DFT results

When Ga3AlN4 (alloy, P63mc) is measured, the band gap is 3.95 eV (film, 106 nm, 300 K, spectroscopic ellipsometry). monoclinic Ga3AlN4 [Cm] was studied in PBE0@PBE, where its calculated min. direct gap equals 4.367 eV.
Within GW (G0W0@HSE06), orthorhombic Ga6PAs5 [Pmm2] is found to have a calculated largest energy gap near the Fermi level of 1.899 eV and a calculated highest occupied to lowest unoccupied eigenvalue gap of 1.899 eV.